Computed values

| compound | symmetry | case | lab value | method | remark | result |
|---|---|---|---|---|---|---|
| Cr23C6 | Fm-3m | Cl substituting for C, 1 in 6 | - | HSE06 hybrid DFT | - | density of states within about 0.4 eV of the Fermi level 0.539 states/eV per atom |
| Mn₃LaGe₂ | P6₃/mmc | Cu atom occupying a Mn lattice site (Cu_Mn) (7-fold site), doped with 16.7% copper | - | GGA-PBEsol | doubtful: the cells may differ in a second way, such as a distortion that only some of them made, so their differences needn't come from the stated change | density of states within about 0.4 eV of the Fermi level 0.743 states/eV per atom; spin polarisation near the Fermi level 3.07 %; net spin moment of the cell 5.11 μB; largest spin moment on one atom 2.745 μB |
| ZrPtSSe3 | Cm | sheet, 1 layer | - | MS-PBEl | doubtful | ionization energy 5.45 eV |
| AgPd₃La₂P₄ | P4̄m2 | neutral antisite Pd on the Ag sublattice (Pd_Ag), 40-atom simulation cell | - | GGA-PBEsol | - | density of states within about 0.4 eV of the Fermi level 0.333 states/eV per atom |
| Cs2PoAt6 | Fm-3m | (111) surface, 20.7 Å film | - | GGA-PBEsol | doubtful: the cell isn't fully relaxed | ionization energy 5.29 eV |
| Ga5AlP4As2 | Cm | - | - | r2SCAN meta-GGA | - | calculated smallest direct gap 1.773 eV |
| Nb₄HgTl₁₁S₁₆ | I4̄m2 | - | - | r²SCANh | - | calculated widest gap near the Fermi level 1.092 eV; calculated gap between filled and empty levels 0.796 eV; largest spin moment on one atom 0.333 μB |
| Ni₂B | Fm3̄m | neutral antisite Ni on the B sublattice (Ni_B), boron-rich, 24 atoms/cell | - | GGA-PBEsol | - | formation energy 3.73 eV |
| VSe₂H | R3m | 2D sheet, thickness 1 layer | - | r²SCAN+D3(BJ) | - | calculated band gap 1.74 eV |
| CuNi(100) surface | Pnma | 3.5 Å thick film | - | GGA-PBEsol | - | mean distance to the nearest neighbour 2.374 Å; distance between the film's outermost nuclei 2.041 Å; shortest distance between two atoms 2.334 Å |
| Ga₄NP₃ | R3m | Se atom occupying a P lattice site (Se_P) (site 2 of 3), 1 of 12 replaced | - | HSE06 hybrid DFT | doubtful: it includes the strain energy of another functional's geometry | substitution energy 0.05 eV |
| IrSbTe | P213 | Pb substituting for Sb, 1 in 8 | - | HSE06 hybrid DFT | - | calculated widest gap near the Fermi level 1.070 eV; calculated gap between filled and empty levels 0.000 eV |
| AgTi₁₅C₁₆ | Im3̄m | - | - | GGA-PBEsol | - | density of states within about 0.4 eV of the Fermi level 0.208 states/eV per atom |
| In2S3 | R-3c | As substituting for In, 1 in 12 | undoped In2S3 (β, I41/amd): band gap 2.1 eV (indirect) | HSE06 hybrid DFT | - | calculated widest gap near the Fermi level 1.460 eV; calculated gap between filled and empty levels 1.460 eV |
| NaAgMnTe2 | P3m1 | - | - | r²SCAN+rVV10 | not the ground state | largest spin moment on one atom 4.540 μB |
| CaAsP₂ | P1̄ | - | - | HSE06 hybrid DFT | - | calculated widest gap near the Fermi level 0.389 eV; calculated gap between filled and empty levels 0.389 eV |
| L12 TaCo3 | Pm-3m | Hf substituting for Co, 1 in 24 | - | HSE12s | - | density of states within about 0.4 eV of the Fermi level 0.263 states/eV per atom |
| Sc₈C₂N₂SeS₃ | C2/m | - | - | r2SCAN meta-GGA | - | mean distance from Se to its 6 nearest neighbours 2.664 Å; mean distance from S to its 6 nearest neighbours 2.639 Å |
| Sr₂SiS₄ | P2₁/m | Bi atom occupying a S lattice site (Bi_S) (site 2 of 3), 1 of 16 replaced | undoped Sr2SiS4 (monoclinic P21/m): band gap 4.35 eV (powder, diffuse reflectance) | r2SCAN meta-GGA | - | calculated widest gap near the Fermi level 1.338 eV; calculated gap between filled and empty levels 0.752 eV |
| AlCo₂Si | - | (110) thin film, ~8 Å thick, indexed on the ordered crystal's axes | - | HISS | doubtful: a missing or small moment may come from starting with too little spin, or none | density of states within about 0.2 eV of the Fermi level 0.270 states/eV per atom |
| FeTa₂B₂ | P4/mbm | neutral antisite Ta on the Fe sublattice (Ta_Fe), 30-atom simulation cell | - | r2SCAN meta-GGA | - | density of states within about 0.4 eV of the Fermi level 0.330 states/eV per atom; spin polarisation near the Fermi level 15.77 %; net spin moment of the cell 9.864 μB; largest spin moment on one atom 2.053 μB |
| K3Na3Nb8P5O35 | R32 | F substituting for O (site 6 of 7), 1 in 35 | - | HSE06 hybrid DFT | doubtful: the average over energy may be far from the value at the Fermi level itself, and can even change the other way | density of states within about 0.4 eV of the Fermi level 0.117 states/eV per atom |
| SnTe₂ | P6₃mc | Bi atom occupying a Sn lattice site (Bi_Sn), 1 of 8 replaced | - | r²SCAN+SOC | - | density of states within about 0.4 eV of the Fermi level 0.464 states/eV per atom |
| HgScRbBr₆ | P312 | neutral Br-site vacancy (V_Br), relative to the pure elements, supercell of 27 atoms | - | GGA-PBEsol | - | formation energy 2.14 eV |
| CuAg₉ | P4/m | - | - | MACE-MPA-0 (machine-learned potential) | - | shear modulus (Hill average) 26.06 GPa; Young's modulus (Hill average) 70.96 GPa; elastic constant C11 112.7 GPa; elastic constant C12 65.96 GPa; elastic constant C13 76.96 GPa; elastic constant C33 101.9 GPa |
| InHf₆N | R3̄ | As atom occupying a N lattice site (As_N), 1 of 4 replaced | - | DFT-LDA | doubtful: it includes the strain energy of another functional's geometry | substitution energy 4.53 eV |
| Ir4Zn5 | I4/mmm | (110) surface, 5.6 Å film | - | GGA-PBEsol | - | density of states within about 0.2 eV of the Fermi level 1.202 states/eV per atom |
| AgPtZrMg | F4̄3m | Ta atom occupying a Zr lattice site (Ta_Zr), 1 of 8 replaced | - | PET-OMat-S (machine-learned potential) | - | substitution energy 1.28 eV |
| Mg₂SeTe | R3m | Bi atom occupying a Se lattice site (Bi_Se), 1 of 16 replaced | - | r2SCAN meta-GGA | - | substitution energy 3.45 eV |
| HgRb₆S₄ | P6₃mc | Al atom occupying a Hg lattice site (Al_Hg), 1 of 4 replaced | - | r2SCAN meta-GGA | doubtful: the moment doesn't fit the electron count, so bands are partly filled on this k-mesh | calculated widest gap near the Fermi level 1.780 eV; calculated gap between filled and empty levels 0.000 eV |
| wolframite-type NbScO₄(110) surface | - | 11.0 Å thick film | - | GAM | - | ionization energy 6.43 eV |
| Rh₅Ru₇ | P3m1 | - | - | r2SCAN meta-GGA | - | lattice constant a 2.707 Å; lattice constant c 25.69 Å |